Simulation summary

| Formula | Space group | Theory | Result | experimental value |
|---|---|---|---|---|
| Ca₂PdAs | #225 | r²SCAN | hyperbolic bandwidth 0.00 eV; chroma in the L*a*b* color space 6; CIE L* 75; red–green coordinate a* -2; colour coordinate b* -6; smallest principal value of ħω_p 4.18 eV | - |
| GeSiAs₂ | #194 | r²SCAN+rVV10 | net spin moment 0.00 μ_B/atom | - |
| ThMo₂B₆ | #71 | r²SCAN | formation energy -0.56 eV atom⁻¹ | - |
| yavapaiite-type BaGe(PO4)2 | C2/m | LDA | formation energy -2.70 eV atom⁻¹ | - |
| MgZn₂TeO₆ | #146 | r²SCAN | hole effective mass in the heaviest direction 8.855 mₑ; energy separation between the highest and second-highest valence bands at the VBM k-point 0.28 eV | - |
| NaLiS | P4/nmm | r²SCAN | mass per unit volume 1.97 g/cm^3; energy relative to competing phases -10 meV/atom; crystal binding energy relative to isolated atoms 3.27 eV atom⁻¹ | - |
| divanadium pentoxide (V₂O₅) | #59 | PBE0 | volume 13.8 Å³/atom | volume = 12.91 Å³/atom (diffraction) |
| Zn4BeO5 | I-4 | r²SCAN | electron density-of-states effective mass 0.27 mₑ; m*e along the lightest axis 0.28 mₑ; electron effective mass in the heaviest direction 0.28 mₑ; energy of the next band above the CBM at the same k-point, relative to the CBM 5.00 eV; m*_DOS,h 4.34 mₑ; smallest principal effective mass of holes 1.94 mₑ | - |
| YbPd | #221 | r²SCAN+rVV10 | mass per unit volume 11.38 g/cm^3; energy relative to competing phases -40 meV/atom; crystal binding energy relative to isolated atoms 4.18 eV atom⁻¹; electronic density of states at the Fermi level N(EF) 2.29 per eV per atom | - |
| ZrOsTe | F-43m | r²SCAN | low-frequency dielectric constant 27.1 | - |
| hexagonal rubidium hexafluorogermanate | #186 | r²SCAN | volume 16.3 Å³/atom | volume = 16.35 Å³/atom (diffraction) |
| Cs2Ge2IBr5 | Pm | r²SCAN+rVV10 | hole effective mass in the heaviest direction 0.20 mₑ; energy separation between the highest and second-highest valence bands at the VBM k-point 1.54 eV; smallest vertical gap to the next band up among states near the conduction band edge 0.15 eV; minimum splitting between the top two valence bands near the VBM 1.44 eV; splitting between the spin-up and spin-down conduction band minima 0.00 eV; magnitude of the exchange splitting of the valence band edge 0.00 eV | - |